{"compound": "Sc6FeAs2", "space_group": "P-62m", "method": "r2SCAN", "ΔH_f [eV atom⁻¹]": -0.74}
{"compound": "Li4TiS4", "space_group": "I-42m", "method": "AMSET (on r2SCAN's bands)", "electron mobility μ_n in the solar cell [cm²/Vs]": 12.9, "μ_p in the cell [cm²/Vs]": 6.0}
{"compound": "sulvanite VCu3S4", "system": "(100) face", "method": "r2SCAN", "remark": "may be polar", "surface energy per unit area [J/m²]": 0.72}
{"compound": "monoclinic iron(II) oxide", "space_group": "C2/c, monoclinic", "method": "the RPA on the spins' coupling (on r2SCAN+U's orbitals)", "E_AFM − E_FM (RPA) [meV per magnetic atom]": -57}
{"compound": "trigonal AlGaN2", "space_group": "P3m1, trigonal", "method": "evGW0 from r2SCAN", "E_g^dir (evGW₀) [eV]": 4.88}
{"compound": "tetragonal tribarium silicate", "space_group": "I4/mcm, tetragonal", "method": "r2SCAN+rVV10", "magnetic moment per atom [μB/atom]": 0.00}
{"compound": "tetragonal InCs4I5", "space_group": "P4, tetragonal", "system": "(501) face", "method": "r2SCAN+rVV10", "surface energy per unit area [J/m²]": 0.23}
{"compound": "Li2SbSe3", "space_group": "P-1", "method": "r2SCAN", "crystal density [g/cc]": 4.13, "energy relative to the most stable decomposition products [meV per atom]": 35, "cohesive energy E_c [eV atom⁻¹]": 3.02}
{"compound": "hexagonal ditantalum nitride", "space_group": "P-31m, trigonal", "method": "r2SCAN", "calculated bandgap [eV]": 0.00, "experiment": "Ta2N (hexagonal, P63/mmc): band gap = 0 eV (metallic, no gap)"}
{"compound": "orthorhombic calcium scandate", "space_group": "Pnma, orthorhombic", "method": "SCAN", "crystal density [g/cc]": 3.95, "experiment": "density = 3.89 g/cm³"}
{"compound": "hexagonal Ni7B3", "space_group": "P63mc, hexagonal", "method": "r2SCAN", "ΔH_f [eV atom⁻¹]": -0.26}
{"compound": "orthorhombic sodium pentafluorotellurate(IV)", "space_group": "Pbcm, orthorhombic", "method": "r2SCAN+rVV10", "atomic volume [A^3/atom]": 14.1, "experiment": "NaTeF5 (Pnma): volume = 15.44 Å³/atom (diffraction)"}
{"compound": "Hf(CN2)2", "space_group": "Pbcn", "method": "r2SCAN+rVV10", "ΔH_f [eV atom⁻¹]": -0.64}
{"compound": "monoclinic FePSe", "space_group": "P21/c, monoclinic", "method": "r2SCAN", "shear modulus G [GPa]": 126, "elastic modulus [GPa]": 293}
{"compound": "orthorhombic magnesium orthovanadate", "space_group": "Cmce, orthorhombic", "system": "(130) face", "method": "r2SCAN", "surface energy per unit area [J/m²]": 0.94}
{"compound": "CaV3O5", "space_group": "Cmcm", "method": "HSE06", "atomic volume [A^3/atom]": 10.4}
{"compound": "monoclinic VMg2Cl6", "space_group": "C2/m, monoclinic", "method": "derived from the RPA on the spins' coupling (on r2SCAN+U's orbitals)", "remark": "too small to rank the orders", "RPA energy of the ferromagnetic state relative to the most stable antiparallel order [meV per magnetic atom]": 0.6}
{"compound": "hexagonal SnPdSc", "space_group": "P-62c, hexagonal", "method": "r2SCAN", "atomic volume [A^3/atom]": 19.4}
{"compound": "hexagonal Ir2Ba4O9", "space_group": "P63/mmc, hexagonal", "method": "r2SCAN", "largest local moment [μ_B]": 0.47, "saturation magnetisation μ_0M_s [T]": 0.00, "magnitude of the spin polarisation P at the Fermi energy [%]": 0.00, "energetic preference for ferromagnetism over the lowest-lying alternative ordering [meV per magnetic atom]": -14}
{"compound": "triclinic CdAg2SiSe3S", "space_group": "P1, triclinic", "method": "HSE06", "calculated min. direct gap [eV]": 2.04, "calculated band-gap energy (incl. SOC) [eV]": 1.87}
{"compound": "monoclinic CrReOF5·4H2O", "space_group": "P21, monoclinic", "system": "(101) face", "method": "r2SCAN+U+rVV10", "surface energy per unit area [J/m²]": 0.59}
{"compound": "trigonal Nb2HfC3", "space_group": "P-3m1, trigonal", "method": "PBEsol+DMFT at 600 K with a fixed double counting, paramagnetic", "E_g (DMFT, paramagnetic) [eV]": 0.0, "m*/m_band (DMFT)": 1.04, "γ per formula unit (DMFT) [mJ/(mol K²)]": 4.1, "instantaneous local moment (DFT+DMFT) [μ_B]": 1.653, "DMFT persistent local moment [μ_B]": 0.07}
{"compound": "Ti5RhSb2", "space_group": "I4/mcm", "system": "(001) surface", "method": "r2SCAN", "surface energy per unit area [J/m²]": 1.45}
{"compound": "NaAl(CO3)(OH)2", "space_group": "Imma", "method": "AFQMC on the volume (with the RPA's size correction)", "auxiliary-field QMC bulk modulus B [GPa]": 60.3, "AFQMC atomic volume [A^3/atom]": 9.79, "relative change in cell volume on going from DFT to auxiliary-field QMC [%]": 0.5, "experiment": "volume = 9.84 Å³/atom (diffraction)"}
{"compound": "rhombohedral Pb2TeSe", "space_group": "R-3m, rhombohedral", "method": "r2SCAN+rVV10", "crystal density [g/cc]": 8.20, "energy relative to the most stable decomposition products [meV per atom]": 8, "cohesive energy E_c [eV atom⁻¹]": 3.42}
{"compound": "orthorhombic Au3Pd4Y", "space_group": "Pmma, orthorhombic", "method": "r2SCAN", "magnetic moment per atom [μB/atom]": 0.00}
{"compound": "Cu13Ga2", "space_group": "P-1", "system": "(112) surface", "method": "r2SCAN", "electron work function [eV]": 4.85}
{"compound": "monoclinic Cd2Si2AsP3", "space_group": "C2, monoclinic", "system": "(11-1) face", "method": "r2SCAN", "surface energy per unit area [J/m²]": 0.76}
{"compound": "tetragonal barium sulfate", "space_group": "I41/amd, tetragonal", "method": "HSE06", "calculated min. direct gap [eV]": 7.74}
{"compound": "rhombohedral magnesium hafnate", "space_group": "R3c, rhombohedral", "system": "(11-26) face", "method": "r2SCAN", "surface energy per unit area [J/m²]": 1.89}
{"compound": "Ti2N", "space_group": "P-31m", "method": "r2SCAN", "ΔH_f [eV atom⁻¹]": -1.39, "experiment": "Ti2N (P42/mnm): formation enthalpy = -397.4 kJ/mol (handbook value quoted as experimental)"}
{"compound": "tetragonal VTi4N4", "space_group": "I4/m, tetragonal", "method": "PBEsol+DMFT at 600 K, paramagnetic", "remark": "with its metals' d counts shifted unequally", "m*/m_band (DMFT)": 1.58, "γ per formula unit (DMFT) [mJ/(mol K²)]": 24.6}